Comparing methods with experiment: lattice constant c

PtHgF6 (R-3)
- calculated, r2SCAN: 14.9 Å
- calculated, HSE06: 14.85 Å
- measured: 14.81 Å (LiSbF6 type, powder)

Sc2H3P3O9 (P63/m)
- calculated, PBE: 7.801 Å
- measured: 7.697 Å (293 K, diffraction)

hexagonal Ga2S3 (P61)
- calculated, HSE06: 18.14 Å
- calculated, PBEsol: 18.02 Å
- calculated, r2SCAN: 18.14 Å
- measured: 18.04 Å (diffraction structure determination)

HgBa2CuO4 (P4/mmm)
- calculated, r2SCAN: 9.658 Å
- calculated, LDA: 9.415 Å
- calculated, PBEsol: 9.625 Å
- measured: 9.5 Å
- measured: 9.507 Å
- measured: 9.509 Å (tetragonal, unspecified oxygen excess)
- measured: 9.486 Å (polycrystal, X-ray powder diffraction)

C11b HfPd2
- calculated, PBE: 8.76 Å
- calculated, PBEsol: 8.616 Å
- calculated, r2SCAN: 8.717 Å
- measured: 8.658 Å (MoSi2 type)

UPd2Ge2 (I4/mmm)
- calculated, PBEsol: 10.49 Å
- measured: 10.23 Å (ThCr2Si2 type)

RhTe6Br3 (R-3c)
- calculated, r2SCAN+D3(BJ): 9.816 Å
- measured: 9.777 Å (single crystal, 293 K, single-crystal X-ray diffraction)

CsIO3 (R3m)
- calculated, PBE: 8.459 Å
- calculated, r2SCAN: 8.116 Å
- calculated, PBEsol: 8.016 Å
- measured: 8.087 Å (296 K, diffraction)